DFT results

Crystal & Symmetry & Case & Theory & Remark & Result & measured \\
\hline
ordered MoS₀.₅Se₀.₅Te & #156 & - & rev-vdW-DF2 & - & volume per atom 22 A^3/atom & - \\
In$_{2}$SeS & P$\bar{6}$m2 & 0.5 GPa & PBE+D3(BJ) & - & volume per atom 27 A^3/atom & - \\
high quartz (silica) & - & uniaxial strain ∥ [1$\bar{1}$00]: +0.75% & r²SCAN & - & mean strain normal to the load axis -0.244 % & - \\
barium titanate (BaTiO$_{3}$) & I4/m & - & GGA-PBE & - & conduction-band effective mass 3.71 m0 & BaTiO3 (phase not stated): electron mass 10 m_e (smallest effective mass, slightly oxygen-deficient) \\
CdZn5O6 & Cm & +0.8% biaxial strain in the (100) plane & GGA-PBE & - & distance from cadmium to the furthest atom in its first coordination sphere 2.228 Å; strain component in the direction normal to (100) -0.869 % & - \\
molybdenum ditelluride (MoTe$_{2}$) & - & ultrathin sheet & HSE & - & valence band maximum below the vacuum level 5.2 eV & - \\
PdAuPb4 & I422 & - & r²SCAN & - & lattice constant a 7.139 Å; lattice constant c 5.883 Å; D$_{calc}$ 12.54 g cm⁻³; mean nearest-neighbour distance 3.017 Å; minimum first-shell coordination distance d$_{min}$ of Pd 2.942 Å; distance from palladium to the furthest atom in its first coordination sphere 3.055 Å & - \\
nickel (Ni) & - & - & r²SCAN & - & near-Fermi-level density of states (DOS, window half-width ≈ 0.2 eV) 1.289 states/eV per atom; mean carrier speed at the Fermi energy 3.423 10⁵ m/s; spin polarization ratio near the Fermi energy -77.46 %; highest spin moment of any atom 0.712 μB & ordered moment 0.6 μB (fcc, for Ni, 0 K, neutron diffraction) \\
Na2PO8Cl & P3 & - & RPBE & doubtful: it relaxed to a cell whose proportions differ from the given one's by over 8% & enthalpy of formation -0.8 eV/atom & - \\
indium monosulfide (InS) & P6$_{3}$/mmc & keeping the InSe lattice & DFT-LDA & - & conduction-band effective mass 0.09 m0 & unstrained InS (orthorhombic, Pnnm): electron mass 0.4 m_e \\
CuNi$_{2}$P$_{2}$O$_{8}$ & P2$_{1}$/c & - & PBE+U & - & volume per atom 11 A^3/atom & - \\
HfZrCo$_{6}$B & P4mm & - & SevenNet-0 (machine-learned potential) & doubtful: it relaxed to a cell whose proportions differ from the given one's by over 8%; without LO-TO splitting & highest optical phonon frequency at Γ 560 cm-1 & - \\
Cu$_{2}$GeO$_{2}$ & C2/c & - & MACE-MPA-0 (machine-learned potential) & - & G$_{VRH}$ 23.03 GPa; Young's modulus E in the Hill approximation 60.84 GPa; Poisson's ratio ν$_{H}$ in the Hill approximation 0.321; longitudinal sound speed in the polycrystalline material 3.891 km s⁻¹; polycrystalline transverse sound velocity 1.998 km s⁻¹; Debye characteristic temperature from elastic data 280.9 K & - \\
Li$_{8}$WO$_{6}$ & R$\bar{3}$ & - & GGA-PBE & doubtful & near-Fermi-level density of states (DOS, window half-width ≈ 0.4 eV) 0.456 states/eV per atom & - \\
Ti4HfCN4 & R3m & - & r²SCAN & - & calculated band-gap energy 0.0 eV & - \\
Zr$_{3}$GeO$_{8}$ & I$\bar{4}$2m & uniaxial strain ∥ [110]: +1% & rigid-ion Morse (force field) & - & volume per atom 11 A^3/atom & unstrained Zr3GeO8 (I-42m): volume 10.91 Å³/atom (diffraction) \\